Simulation summary

TiIrPt₂ (P4/mmm, #123) was studied in DFT (r2SCAN), where its E_form equals -0.86 eV per atom.

Within DFT (r2SCAN), In5PAsSb3 (R3m) (remark: without LO-TO splitting) is found to have a highest-frequency Γ mode without LO–TO splitting of 300 cm⁻¹.

HfTa₂V₃C₆ (P4/mmm, #123) was studied in DFT (PBEsol), where its E_form equals -0.56 eV per atom.

Within hybrid DFT (HSE06), CdHg3TeSe3 (Cm) is found to have a calculated band gap of 0.21 eV.

LaHfAs₂ (R-3m, #166) was studied in optB88-vdW, where its mean atomic volume equals 24.1 Å3/atom.

K₃AuC₄N₄ (R3c, #161) was studied in PET-OMat-S (machine-learned potential), where its bulk modulus B0 equals 19 GPa.

Experiment gives BiNbO4 (phase not stated) a static permittivity of 43 (ceramic, at 4.3 GHz). bismuth niobate (BiNbO₄) (I4₁/a, #88) was studied in r²SCAN+D3(BJ)-ATM, where its static dielectric constant ε0 equals 42.6.

Mg₃ZnSn₂O₈ (R-3m, #166) was studied in HSE06+BSE, where its refractive index at λ = 589 nm from the Bethe–Salpeter equation equals 2.047.

Within DFT (r2SCAN), Mg₄NbS₄O (Cm, #8) is found to have a mean atomic volume of 15.9 Å3/atom.

Sc₃InO (Pm-3m, #221) was studied in DFT (PBEsol), where its electron-phonon resistivity at 300 K equals 26.0 μΩ cm.

InGa₃N₂As₂ (P3m1, #156) was studied in DFT (PBEsol), where its elastic constant C44 equals 26.23 GPa, its Hill-averaged Poisson ratio equals 0.337, its Vickers hardness (empirical model) equals 4.784 GPa, its polycrystalline longitudinal sound velocity equals 4.668 km s⁻¹, its transverse acoustic velocity vT in polycrystalline form equals 2.313 km s⁻¹ and its elastic Debye temperature θD equals 297.2 K.

Within DFT (r2SCAN), SrCrF6 (R-3) is found to have an E_form of -3.33 eV per atom.

WRuRhPt (Pmmm, #47) (cell parameters taken from NbRuRhPt) was studied in DFT (PBEsol), where its mean density of states in a window of roughly ±0.2 eV centred on EF equals 0.829 states/eV per atom and its average band velocity magnitude at EF equals 3.610 10⁵ m/s.

Within DFT (PBEsol), Ga₂Al₃P₃Sb₂ (Imm2, #44) is found to have an E_form of -0.29 eV per atom.

Sr₄HfPbO₈ (P2/m, #10) (under +4.5% shear between [001] and [010]) was studied in HISS+SOC, where its calculated minimum direct band gap equals 4.330 eV, its elastic strain energy equals 6.639 meV per atom and its σ_shear equals 3.154 GPa.

Experiment gives MgSiO3 (R-3) a highest zone-centre phonon of 802 cm⁻¹ (powder, 293 K, Raman spectroscopy). Within r²SCAN+D3(BJ), magnesium metasilicate ilmenite (remark: without LO-TO splitting) is found to have a highest-frequency Γ mode without LO–TO splitting of 810 cm⁻¹.